DFT results

Compound	Symmetry	System	Method	Remark	Result	expt.
BaGeIrO6	P312	-	r2SCAN, by a search for non-collinear orders	-	net moment μ_net with unconstrained spin directions 0.00 μB per formula unit	-
Y2NiSnSe6	P21/c, No. 14	-	r2SCAN+rVV10	-	average volume per atom 22.5 A^3/atom	-
Pt4Ga7	P-43m, No. 215	-	r2SCAN	-	K0 103 GPa	-
ScSbSe2	P21/m, No. 11	-	r2SCAN+rVV10	-	ρ 4.90 g cm⁻³; ΔE vs. competing phases 47 meV atom⁻¹; atomization energy per atom 4.35 eV/atom	-
Sr3LaWN5	P21/m	-	r2SCAN	-	calculated electronic band gap 1.34 eV	-
LiSrCuSnSe4	I-4, No. 82	-	r2SCAN	-	optical dielectric constant calculated with r2SCAN 7.08	-
In4C	I4/mmm, No. 139	-	r2SCAN	-	heat of formation 0.27 eV/atom	-
V2Mn3Al	P-3m1	double counting: fixed, bands: pbesol, kelvin: 600	PBEsol+DMFT at 600 K with a fixed double counting, paramagnetic	-	gap in the paramagnetic DMFT spectral function 0.0 eV; mass enhancement m*/m from DFT+DMFT 2.00; DMFT Sommerfeld coefficient Cel/T per formula unit 29.4 mJ/(mol K²); largest long-lived local moment along one axis in paramagnetic DMFT 1.20 μ_B; largest DMFT instantaneous on-site magnetic moment (z component) 2.36 μ_B	-
TiVN2	R-3m, No. 166	-	r2SCAN	-	average volume per atom 9.3 A^3/atom	-
Hf2CuSi3	P21/m, No. 11	-	r2SCAN	-	net magnetic moment μ 0.00 μB/atom	-
TiB4	P63/mmc, No. 194	-	r2SCAN	-	net magnetic moment μ 0.00 μB/atom	-
SrLaCuMnO6	R3	-	r2SCAN+U	-	average volume per atom 11.4 A^3/atom	-
Mn3Ga	I4/mmm	(001) surface	r2SCAN	-	surface energy γ 1.65 J m⁻²	-
TiCrIr2	I4/mmm, No. 139	-	PBEsol	-	modulus of elasticity in shear 127 GPa; Young's modulus of elasticity 327 GPa	-
TiTaN3	Pcca, No. 54	-	r2SCAN	-	heat of formation -1.43 eV/atom	-
FeSnSe2O6	P-1, No. 2	-	r2SCAN+U+rVV10	-	ρ 5.02 g cm⁻³; ΔE vs. competing phases 66 meV atom⁻¹	-
YMn2SnSi	I4mm, No. 107	-	a learned potential, on a structure that the potential relaxed and DFT didn't	-	volume after relaxation with a machine-learning interatomic potential instead of DFT 18.28 A^3/atom; MLIP formation energy (MLIP-relaxed structure, no DFT relaxation) -0.433 eV/atom; machine-learned force field energy above the hull of competing phases (MLFF-optimised geometry, not optimised by DFT) 108 meV atom⁻¹	-
Ti4N(130) surface	Cmmm, No. 65	-	r2SCAN	-	vacuum work function 3.83 eV	-
Ni6CuGa	P4/mmm	(001) surface	r2SCAN	-	surface energy γ 2.12 J m⁻²	-
TiV2N3	Immm, No. 71	-	r2SCAN	-	heat of formation -1.50 eV/atom	-
La2FeMoO6	P21/c	(011) surface	r2SCAN	may be polar	surface energy γ 1.21 J m⁻²	-
Au2Sn2O3	P4/nmm, No. 129	-	r2SCAN+rVV10	-	net magnetic moment μ 0.00 μB/atom	-
CrSi2	I4/mmm	(103) surface, no spin	r2SCAN	-	vacuum work function 4.60 eV	CrSi2 (P6222): work function = 3.9 eV (approximate mid-value of reported values)
BaIn2Ge6As2(10-17) surface	R-3m, No. 166	-	r2SCAN	-	vacuum work function 4.21 eV	-
Mg3RuO5	C2/m, No. 12	-	r2SCAN	-	average volume per atom 10.2 A^3/atom	-
In2Se3	R3m, No. 160	NSP calculation	r2SCAN+rVV10	-	average volume per atom 27.3 A^3/atom	In2Se3 (R3m): volume = 27.25 Å³/atom (diffraction)
Sc2TiSnO6	P-3, No. 147	-	r2SCAN+rVV10	-	ρ 4.31 g cm⁻³; ΔE vs. competing phases 39 meV atom⁻¹; atomization energy per atom 6.62 eV/atom	-
LaBeGa	P-6m2, No. 187	-	r2SCAN	-	max. atomic moment 0.10 μ_B; spontaneous magnetization 0.07 T; abs(P(EF)) 45 %	-
Sr9LaNi5O20	I4, No. 79	-	r2SCAN+U	-	heat of formation -2.29 eV/atom	-
Zr3Mo4Se14	P312	start: HSE06	GW (G0W0@HSE06)	-	calculated electronic band gap 0.83 eV	-
Fe7Si(201) surface	Pm-3, No. 200	-	r2SCAN	-	surface energy γ 2.18 J m⁻²	-
ordered W0.5Mo0.5S2	Pmm2, No. 25	-	r2SCAN+rVV10	-	ρ 5.71 g cm⁻³; ΔE vs. competing phases 22 meV atom⁻¹; atomization energy per atom 5.38 eV/atom	-